Computed values

compound & space group & case & measured & method & remark & result \\
\hline
C16H11ClO & P1 & -0.5% biaxial strain in the (001) plane & unstrained C16H11ClO (P1): volume = 10.22 Å³/atom (100 K, diffraction) & PET-MAD-S 1.6+D3(BJ) (machine-learned potential) & - & mean atomic volume 10.1 Å³ per atom \\
tetragonal Nb$_2$Ge (niobium germanide) & #140 & - & - & DFT (PBEsol) & - & mean atomic volume 16.7 Å³ per atom \\
hexagonal LaSeH & #187 & - & - & GW (G0W0 from r2SCAN) & - & calculated bandgap energy 3.20 eV \\
orthorhombic HgPb$_3$S$_3$Se & #47 & - & - & r2SCAN+rVV10 & doubtful: it includes the strain energy of another functional's geometry & heat of formation -0.52 eV per atom \\
CrCo7 & P4/mmm & +3% biaxial strain in the (001) plane & - & TASK & - & net magnetization 1.97 μB/atom \\
Pt5Se8Te2 & P3m1 & - & - & HSE06 hybrid DFT & - & mean density of states in a window of roughly ±0.4 eV centred on E$_F$ 0.201 states/eV per atom \\
cubic Ta-Co compound TaCo$_2$ & #227 & -4.5% strain applied along the [111] axis & unstrained TaCo2 (Fd-3m): volume = 12.59 Å³/atom (diffraction) & SevenNet-l3i5 (machine-learned potential) & - & mean atomic volume 12.5 Å³ per atom \\
monoclinic ZrSn$_2$S$_4$Se$_2$ & #12 & (001) biaxial strain, ε = -1.5% & - & r2SCAN+D3(BJ) & - & calculated E$_g$ (direct) 0.920 eV \\
Ag2ZnSiSe2Te2 & C2 & - & - & HSE06 hybrid DFT & - & mean atomic volume 27.2 Å³ per atom \\
VIrGe & P-42m & on the lattice of TaIrGe & - & GAM & - & mean density of states in a window of roughly ±0.4 eV centred on E$_F$ 0.694 states/eV per atom \\
trigonal CuZrN$_2$ (copper zirconium nitride) & #156 & - & - & HSE06 hybrid DFT & - & calculated bandgap energy 0.00 eV \\
tetragonal Y-Pt-Zn-Pb compound Y$_2$Pt$_4$ZnPb$_3$ & #115 & - & - & DFT-LDA & - & mean density of states in a window of roughly ±0.2 eV centred on E$_F$ 0.510 states/eV per atom \\
monoclinic RbLiH$_2$Br$_2$Cl$_2$ & #5 & C2 ordering, 44% unlike pairs & - & HSE06 hybrid DFT & - & calculated bandgap energy 5.43 eV \\
stannite CuMn$_2$InSe$_4$ & - & +1% strain applied along the [110] axis & - & r2SCAN meta-GGA & - & mean atomic volume 24.8 Å³ per atom \\
hexagonal Pd$_6$HfGe$_4$ (palladium hafnium germanide) & #187 & in the Ni$_6$HfGe$_4$ lattice & - & DFT (PBEsol) & - & C$_{33}$ 487.2 GPa; C$_{44}$ 127.8 GPa; isotropic Poisson ratio (VRH) 0.400; longitudinal sound velocity v$_l$ (polycrystalline) 6.423 km s⁻¹; aggregate shear-wave velocity V$_S$ 2.621 km s⁻¹; θ$_D$^el 377.3 K \\
SrAuO2 & C2/m & -1.5% uniaxial strain along [010], other dimensions held & - & WC & - & average electron effective mass 0.43 m₀ \\